Simulation summary

v2-sregTM predicts that orthorhombic Pd4RuFe5 (Cmmm) has a net moment of 1.52 μB per atom.
vdW-DF2 gives monoclinic Sr4Ba2N3H3 (C2/m) a mean electron mass of 0.57 electron masses.
BLYP gives elpasolite YNaCs2Br6 (+1.6% biaxial strain in the (001) plane, other dimensions held) (remark: doubtful) a hole mass (harmonic mean over directions) of 1.642 m_e.
PBEsol predicts that tetragonal B2PAs (I-42d) has an energy of formation of -0.23 eV per atom.
PBEsol gives orthorhombic Al5CuFeLa (Imm2) (+2.25% shear strain between [001] and [010]) a calculated band gap of 0.00 eV.
SevenNet-0 (machine-learned potential) predicts that RbGeBi (P63mc) has an elastic constant C44 of 7.18 GPa, a Poisson's ratio (Hill average) of 0.292, a longitudinal speed of sound in a polycrystal of 2.280 km/s, a transverse speed of sound in a polycrystal of 1.236 km/s and an elastic Debye temperature of 121.1 K.
r²SCAN+D3(BJ) gives S (C2/m) (at 4 GPa) a volume of 20.1 Å³ per atom. In experiments on S (Fddd) at ambient pressure, the volume is 25.78 Å³/atom (diffraction).
vdW-DF-cx gives monoclinic TeAsBr (P21/m) an energy of formation of -0.45 eV per atom.
PBEsol gives orthorhombic Ag2GeSSe2 (Cmc21) a reflectance at 589 nm of 32.77 %, a refractive index at 589 nm of 3.261, an extinction coefficient at 589 nm of 1.117, a refractive index at 193 nm of 2.029 and an extinction coefficient at 193 nm of 1.836.
EAM (force field) predicts that hexagonal AlTaTi (P63/mmc) (remark: without LO-TO splitting) has a top optical phonon of 291 cm⁻¹.
PBEsol gives MnCo3Ga2 (P-3m1) (+2.4% uniaxial strain along [1-100], other dimensions held) (remark: doubtful) a spin polarisation near the Fermi level of 36.15 %.
LDA predicts that tetragonal CdCuAgSiTe4 (I-4) (+1.6% biaxial strain in the (001) plane) has a calculated band gap of 0.15 eV.
PET-OMat-S (machine-learned potential) gives triclinic Ca4K4AsP3 (P-1) a transverse speed of sound in a polycrystal of 2.265 km/s and an elastic Debye temperature of 236.5 K.
PET-OMAD-S (machine-learned potential) predicts that orthorhombic Ir5RuMoNb (Pmm2) has an energy of formation of -0.41 eV per atom.
rSCAN predicts that Ti3Cu (Pm-3m) (+0.5% biaxial strain in the (110) plane) has a calculated band gap of 0.00 eV.
PBE gives Nb9Fe2Co2Si (I4/mcm) a net moment of 0.00 μB per atom.